When vanadium pentafluoride (Pnma) is calculated with optB88-vdW//rev-vdW-DF2 (remark: not checked against measurements; has imaginary modes), the enthalpy of formation is -2.9 eV/atom. As measured, it has a formation enthalpy of -1481 kJ/mol (orthorhombic).
When beta-tungsten diphosphide is calculated with r2SCAN+rVV10//rev-vdW-DF2 (remark: not checked against measurements), the enthalpy of formation (from solid W and black phosphorus) is -0.4 eV/atom.
When TiBr3 (R-3) is calculated with optB88-vdW//rev-vdW-DF2 (remark: not checked against measurements; has imaginary modes; open d shells are described poorly without a U), the enthalpy of formation (from solid Ti and Br₂ gas) is -1.6 eV/atom.
We ran RPBE//rev-vdW-DF2 on Sc5Si3 (P63/mcm) and found that its enthalpy of formation is -0.8 eV/atom. Experimentally, it has a formation enthalpy of -719.1 kJ/mol (solute-solvent drop calorimetry at 1473 K).